B₃CTi₂Zr₄ (C2, no. 5), at the lattice parameters of Hf₂Zr₄B₃C by TM -> mean density of states in a window of roughly ±0.2 eV centred on EF 0.593 states/eV per atom
Ag₃Na₃Sb₂ (R-3m, no. 166) by PET-OMat-S+D3(BJ) (machine-learned potential) (remark: without LO-TO splitting) -> highest phonon wavenumber at q = 0 (without LO–TO splitting) 228 cm^-1
Br₂Mg (P6₃mc, no. 186) by HSE06+D3(BJ) -> volume per atom 25.4 Å^3/atom
rhombohedral BaTiO3 (R3m), +1.6% biaxial strain in the (11-20) plane, other dimensions held by r2SCAN (remark: without LO-TO splitting) -> highest phonon wavenumber at q = 0 (without LO–TO splitting) 561 cm^-1 [expt.: unstrained BaTiO3 (R3m): highest zone-centre phonon = 522 cm⁻¹ (single crystal, Raman scattering)]
TiRhAl (P63/mmc) by r2SCAN -> formation energy -0.83 eV/atom
TiRhIr2Al8 (P4/mmm) by PET-OMat-S (machine-learned potential) -> bulk elastic modulus 109 GPa
Sr2HfO4 (Pbam), +3% biaxial strain in the (001) plane, other dimensions held by HSE06 -> lowest zone-centre optic mode frequency (negative when imaginary) 51.44 cm^-1
PtS₂Se₂Sn (C2/m, no. 12), -0.8% uniaxial deformation along [001] by HSE06+D3(BJ) (remark: without LO-TO splitting) -> highest phonon wavenumber at q = 0 (without LO–TO splitting) 345 cm^-1
ordered Si₀.₆₂₅Ge₀.₃₇₅ (Cm, no. 8) by PBEsol -> formation energy 0.02 eV/atom
Al₃Hf₃IrSi₂ (P-62m, no. 189) by MACE-MPA-0 (machine-learned potential) (remark: without LO-TO splitting) -> highest phonon wavenumber at q = 0 (without LO–TO splitting) 355 cm^-1
Au₃S₄Ta (P-43m, no. 215) by LDA -> bulk elastic modulus 45 GPa
ordered ZnYCuAs₁.₅P₀.₅ (Cm, no. 8) by PBEsol -> volume per atom 18.5 Å^3/atom
Al₄As₃Bi₂Ga (R3m, no. 160) by B1WC -> computed energy gap 0.36 eV
CaCuNiP₂ (I-4m2, no. 119) by HSE06 -> second-order elastic constant C33 228.9 GPa, second-order elastic constant C44 93.57 GPa, isotropic Poisson ratio (VRH) 0.229, longitudinal acoustic velocity (polycrystalline average) 6.575 km s⁻¹, transverse elastic wave velocity in the polycrystal 3.897 km s⁻¹, θD^el 524.8 K
MgPb₄Se₂Te₃ (R3m, no. 160) by PBEsol (remark: without LO-TO splitting) -> highest phonon wavenumber at q = 0 (without LO–TO splitting) 257 cm^-1
BP (R-3m, no. 166) by HSE06+BSE -> 589 nm refractive index with excitonic contributions included 3.300 [expt.: BP (F-43m): refractive index = 3]